Simulation summary

| compound | space group | case | method | remark | result | experiment |
|---|---|---|---|---|---|---|
| BaCaZn2Ge2 | P-6m2 | - | DFT-PBE | - | volume per atom 25.3 Å3/atom | - |
| L12 AlPt3 | - | - | MACE-MPA-0 (machine-learned potential) | - | ΔHf -0.70 eV per atom | AlPt3 (P4/mbm): formation enthalpy -280 kJ/mol (quoted from the de Boer 1988 and Pretorius 1991 compilations) |
| HfGeTi2O8 | P422 | on the lattice of HfZrTi2O8 | DFT-PBEsol | - | calculated band-gap energy 0.32 eV | - |
| CdZnGa4O8 | F-43m | -2.4% uniaxial strain along [110] | DFT-PBE | - | me* 0.22 m_e | - |
| W7Mo | P-4m2 | +2% uniaxial strain along [110] | DFT-PBEsol | - | volume per atom 16.0 Å3/atom | - |
| SiC3 | Imm2 | - | DFT-PBEsol | doubtful: the gap is so narrow that the bands may be inverted | me* 0.41 m_e | - |
| Pd3Fe | Pm-3m | on the lattice of Co3Fe | DFT (LDA) | - | magnetization M 0.92 μ_B/atom | unstrained Pd3Fe (Cu3Au type, Pm-3m): saturation moment per atom 1 μB (approximate value) |
| Co4GeSi3 | R3 | - | DFT (LDA) | - | lowest zone-centre optic mode frequency (negative when imaginary) 187.1 cm-1 | - |